First-principles data

[DFT (LDA)] Ag2AuCu5 (space group Amm2), at 15 GPa: cell volume per atom = 12.1 Å³ per atom
[PET-OMat-S (machine-learned potential)] rhombohedral Ni3Li2As (space group R-3m): cell volume per atom = 12.9 Å³ per atom
[HSE06+D3] C14F8S2 (space group P21/c): cell volume per atom = 13.4 Å³ per atom
[DFT-PBEsol] NbC (space group P-6m2), +1.6% uniaxial strain along [0001]: cell volume per atom = 11.4 Å³ per atom [observed: unstrained NbC (Fm-3m): volume 11.16 Å³/atom (diffraction)]
[DFT-r2SCAN] triclinic ordered Mg0.25Cd0.25Hg0.5Se (space group P-1), under biaxial strain of -2.4% in the (010) plane: cell volume per atom = 26.1 Å³ per atom
[PET-OMAD-S (machine-learned potential)] triclinic NaC9H7O7 (space group P-1), uniaxial [001] strain of -0.5%: cell volume per atom = 10.2 Å³ per atom [observed: unstrained NaC9H7O7 (P-1): volume 10.08 Å³/atom (296 K, diffraction)]
[DFT-PBEsol] RaAg2SiTe4 (space group I222): cell volume per atom = 31.7 Å³ per atom
[DFT-r2SCAN] trigonal Mo5WN3 (space group P3m1): cell volume per atom = 12.0 Å³ per atom
[DFT-r2SCAN] trigonal Nb2TaSiC4 (space group P3m1), P3m1-ordered, unlike-pair fraction 30%: cell volume per atom = 13.2 Å³ per atom
[DFT-HSE06] monoclinic ordered Rb0.5Na0.5AgSe (space group C2/m): cell volume per atom = 36.1 Å³ per atom
[DFT-PBEsol] monoclinic FeZrMgGe2 (space group C2/m): cell volume per atom = 16.3 Å³ per atom
[SevenNet-0 (machine-learned potential)] Fe2Co2Ni3 (space group Cmmm): cell volume per atom = 11.0 Å³ per atom
[DFT-r2SCAN] Be3Hg2S3Te2 (space group I-4m2): cell volume per atom = 21.9 Å³ per atom
[DFT (LDA)] orthorhombic N (elemental nitrogen) (space group Immm), P = 4.5 GPa: cell volume per atom = 12.5 Å³ per atom
[MACE-MPA-0 (machine-learned potential)] tetragonal Cu4Al3 (space group I4/mmm): cell volume per atom = 13.2 Å³ per atom
[PET-MAD-S 1.6 (machine-learned potential)] orthorhombic In3S4 (space group Cmmm), uniaxial [010] strain of -2%: cell volume per atom = 22.5 Å³ per atom [observed: unstrained In3S4 (Fd-3m): volume 22.02 Å³/atom (diffraction)]